crystal, symmetry, case, method, result, lab value
Mn15Si26, I-42d, -, vdW-DF-cx, net spin moment 0.00 μB per atom, -
Ni2TiAl, "Fm-3m, No. 225", -, vdW-DF2, mean atomic volume 13.5 Å³/atom, -
zinc-blende CuBr, -, -, HSEsol, G_iso 12.6 GPa; Young's modulus of a randomly oriented polycrystal 35.0 GPa; isotropic Poisson's ratio 0.383; second-order elastic constant C11 59.0 GPa; second-order elastic constant C12 45.0 GPa; second-order elastic constant C13 45.0 GPa, "C11 43.5 GPa, C12 34.9 GPa"
Li2PbGeS4, I-42m, -, HSE06, mean atomic volume 20.8 Å³/atom, -
TlPbI3, "Cmcm, No. 63", lattice parameters and atomic positions from r2SCAN+rVV10, DD-r²SCANH with spin-orbit coupling, computed minimum direct energy gap 2.41 eV, band gap 2.3 eV
Ti3GeC2, P63/mmc, -, RPBE, lattice parameter a 3.116 Å; length of lattice vector c 18.034 Å, "a = 3.07, c = 17.76 Å"
perovskite NdGaO3, -, -, r²SCAN0, lattice parameter a 5.477 Å; unit-cell edge length b 7.668 Å; length of lattice vector c 5.403 Å, "a = 5.498 Å (295 K, X-ray Bond method, on the paper's own axes)"
Sn2P2Se6, "P21/c, No. 14", lattice parameters and atomic positions from r2SCAN+rVV10, QSGW, computed electronic band gap 2.24 eV, band gap 1.73 eV (single crystal)